Calculated properties

| Crystal | Symmetry | Case | Method | Cell volume per atom [A^3/atom] | experiment |
|---|---|---|---|---|---|
| ZrS2 | Fm-3m | - | GFN1-xTB (tight binding) | 20.4 | - |
| Zr4CN2 | I4/mmm | +1% uniaxial strain along [110] | PET-OMat-S (machine-learned potential) | 14.3 | - |
| Rb2TiF6 | P-3m1 | - | DFT-LDA | 14.6 | - |
| TiZrBa<sub>2</sub>O<sub>6</sub> | #25 | +0.8% axial strain in the [100] direction | PET-OMat-S (machine-learned potential) | 14.4 | - |
| ScCsOS | #25 | - | GGA-PBE | 27.0 | - |
| tetragonal PbTiO3 | P4mm | - | r²SCAN | 13.1 | volume = 12.67 Å³/atom (158 K, diffraction) |
| MoZrN<sub>2</sub> | #164 | pressure: 7.5 GPa | r²SCAN | 10.8 | - |
| BiBaLiTeO<sub>6</sub> | #216 | - | SevenNet-l3i5 (machine-learned potential) | 13.1 | - |